DFT results

## MoTe2 (space group P-62c)
r²SCAN+rVV10 results
formation energy: -0.3 eV per atom
observed: MoTe2 (P21/m): formation enthalpy -84 kJ/mol (powder, 298.15 K, quoted from O'Hare and Hope)

## Cu6CdAl8ThO24 (space group Pm-3)
DFT (r2SCAN) results
formation energy: -2.3 eV per atom

## FrRbS (space group R-3m)
rev-vdW-DF2 results
formation energy: -1.0 eV per atom

## CuAl3O6 (space group R-3)
DFT (r2SCAN) results
formation energy: -2.6 eV per atom

## LaPaAl8C8 (space group P-1)
DFT (r2SCAN) results
formation energy: -0.3 eV per atom

## Mn3Co3Ga2 (space group Pmmm)
DFT (r2SCAN) results
formation energy: -0.2 eV per atom

## Sr20Ag33 (space group Cm)
r²SCAN+rVV10 results
formation energy: -0.2 eV per atom

## Gd2Th2UO10 (space group Immm)
DFT (r2SCAN) results
formation energy: -3.9 eV per atom

## Mg3Si4H4Br6 (space group P-3m1)
DFT (r2SCAN) results
formation energy: -0.9 eV per atom

## Sc4SbO4(AsO4)3 (space group P-4m2)
DFT (r2SCAN) results
formation energy: -2.4 eV per atom

## B2S2O9 (space group C2)
r²SCAN+rVV10 results
formation energy: -1.8 eV per atom

## NiSn2Sb (space group I-42d)
r²SCAN+rVV10 results
formation energy: 0.1 eV per atom

## NiO (space group P63/mmc)
r²SCAN+U results
formation energy: -1.2 eV per atom
observed: NiO (Fm-3m): formation enthalpy -244.35 kJ/mol (298 K)

## Cs2Sr7 (space group P-3m1)
r²SCAN+rVV10 results
formation energy: 0.0 eV per atom

## LiSc2Te4 (space group R-3m)
DFT (r2SCAN) results
formation energy: -1.2 eV per atom

## Tl2Pd3S4 (space group Fmmm)
DFT (r2SCAN) results
formation energy: -0.5 eV per atom

## AgNiCo4S8 (space group F-43m)
DFT (r2SCAN) results
formation energy: -0.5 eV per atom

## ReMnB4 (space group Pmma)
DFT (r2SCAN) results
formation energy: -0.3 eV per atom

## Hg2Cd2TeSe3 (space group C2)
r²SCANh results
formation energy: -0.5 eV per atom

## Lu3Cu2ZnN (space group Fd-3m)
DFT (r2SCAN) results
formation energy: -0.8 eV per atom

## CaCdSi2P4 (space group Pc)
DFT (r2SCAN) results
formation energy: -0.5 eV per atom

## Nb5Tl2Te2 (space group I4/mmm)
r²SCAN+rVV10 results
formation energy: -0.2 eV per atom

## monoclinic CuO
r²SCAN+U+rVV10 results
formation energy: -0.8 eV per atom
observed: formation enthalpy -155 kJ/mol (monoclinic, 298 K)

## Li3Ga2N3 (space group P3m1)
DFT (r2SCAN) results
formation energy: -0.6 eV per atom